At the r2SCAN+rVV10 level, Nb₃SBr₆Cl [Cm] shows a total magnetic moment per atom of 0.00 μ_B/atom.
According to r2SCAN, from the optical spectrum, ZrNbN [P4/nmm] has a free-carrier plasma frequency ω_p of 4.85 eV.
According to r2SCAN+rVV10, Hf₄ZnN₂ [Cmcm] has a total magnetic moment per atom of 0.00 μ_B/atom.
At the r2SCAN+rVV10 level, CaB₂C₂ [I4/mcm] shows a maximum directional lattice thermal conductivity at 300 K from the Boltzmann transport equation with r2SCAN of 46.66 W m-1 K-1.
According to r2SCAN+rVV10, CsDyS₂ [P6₃/mmc] (remark: 4f moments left out) has a total magnetic moment per atom of 0.00 μ_B/atom.
At the r2SCAN level, YPS [Pnma] shows a shear modulus of 56 GPa and a modulus of elasticity of 137 GPa.
According to r2SCAN, Ho3N2Se [P-3m1] (remark: 4f moments left out) has a total magnetic moment per atom of 0.00 μ_B/atom.
At the Boltzmann equation in r2SCAN level, Ge(TeO₃)₂ [P2₁/c] shows an off-diagonal share of the lattice thermal conductivity at 300 K from r2SCAN Boltzmann transport of 2.71 %, a κ_L,max/κ_L,min at 300 K (r2SCAN, BTE) of 2.46, a smallest eigenvalue of the κ_L tensor at 300 K (r2SCAN-BTE) of 4.57 W m-1 K-1, a r2SCAN BTE mode-averaged phonon linewidth normalized by frequency at 300 K of 1.30 % and an orientationally averaged κ_lat at 300 K from r2SCAN of 7.36 W m-1 K-1.
According to HSE06, Mg₂ZnS₃ [Cc] has a maximum directional lattice thermal conductivity κ_lat at T = 300 K (BTE with HSE06 force constants) of 13.96 W m-1 K-1.
According to r2SCAN, Cs₂HfO₃ [Cmcm] has a V/N of 21.5 Å^3/atom.
At the a fit to the RPA's screening (on r2SCAN's bands) level, Ga₃AlSb₄ [P4̄3m] shows a range-separation parameter μ of 1.14 Å⁻¹.
According to r2SCAN, SrCuGe(112̄2) surface [P6̄m2] has a WF of 3.43 eV.
At the r2SCAN+U level, Mg₂V₃O₈ [C2/m] shows a ΔH_f of -2.64 eV atom⁻¹.
When MgAl2O4 (cubic spinel, Fd-3m) is measured, the highest zone-centre phonon is 768 cm⁻¹ (single crystal, confocal Raman). According to r2SCAN0, calcium ferrite-type MgAl2O4 [Pnma] (remark: without LO-TO splitting) has a highest optical phonon frequency at Γ of 890 cm^-1.
According to r2SCAN, CrAlB [Cmcm] has a ΔH_f of -0.33 eV atom⁻¹.
At the r2SCAN level, Hf₂NbSn(130) surface [Cmcm] shows a surface formation energy of 1.82 J m-2.
Experimentally, MoTe2 (2H (alpha), P63/mmc) has a band gap of 0.96 eV (77 K, scanning tunneling spectroscopy). At the HSE06+D3 level, molybdenum ditelluride [R3m] shows a calculated band-gap energy of 0.92 eV.
At the HSE06 level, Mg₄Mo₂O₉ [P3̄c1] shows a high-frequency relative permittivity of 4.51, a frequency of the softest optical mode at the Brillouin-zone center of 75 cm^-1 and a maximum phonon frequency ω_max at Γ (with NAC) of 802 cm^-1.
According to r2SCAN, Hf₃Rh₄Si₄ [Immm] has a total magnetic moment per atom of 0.00 μ_B/atom.
At the r2SCAN, from the Fermi surface level, KLaTiNbO₆ [F4̄3m] shows a mean plasma energy ħω_p of 3.50 eV.
According to HSE06, Gd₃GaO₆ [Cmc2₁] has a Λ_50 at 300 K (phonon BTE, HSE06) of 48.8 nm and a four-phonon scattering rate normalized to the total rate for heat-carrying phonons at 300 K (BTE at the HSE06 level) of 6.9 %.
According to r2SCAN, Hf4GaSi [P4/mcc] has a total magnetic moment per atom of 0.00 μ_B/atom.
At the HSE06+D3 level, Mg2InPN4 [Pc] shows a total magnetic moment per atom of 0.00 μ_B/atom.
According to r2SCAN+rVV10, HfBi₄ [P4/mcc] has a D_calc of 11.12 g/cm³, a decomposition energy (negative if stable) of 118 meV/atom, a cohesive energy E_c of 3.38 eV atom⁻¹ and a density of states at the Fermi level of 0.70 per eV per atom.
According to r2SCAN+D4, BiSb₃F₂₀ [C2] has a calculated band-gap energy of 3.09 eV.
According to an optimally tuned hybrid with spin-orbit coupling, AgInSeS [I2₁2₁2₁] has a calculated band-gap energy of 1.55 eV.
At the r2SCAN level, the (101) surface of NiRhGe4 [P4/mmm] (no spin) shows a WF of 4.58 eV.
At the r2SCAN level, ScZr₃N₄ [Pm3̄m] shows a D_calc of 6.55 g/cm³, a decomposition energy (negative if stable) of 5 meV/atom, a cohesive energy E_c of 7.05 eV atom⁻¹ and a density of states at the Fermi level of 0.28 per eV per atom.
According to Meep, on r2SCAN with the gap of HSE06, Ba4Nb2O9 [P63/m] has an efficiency of one zone of a flat lens at a wavelength of 532 nm of 25 %.
At the r2SCAN level, Cd₂SnGeP₄ [I4̄] shows a V/N of 23.9 Å^3/atom.
At the r2SCAN level, Ni₅O₆(101̄) surface [C2/m] shows an ionization potential of 5.28 eV.
At the r2SCAN level, the (010) surface of Ca2PtN2 [Immm] shows a WF of 3.60 eV.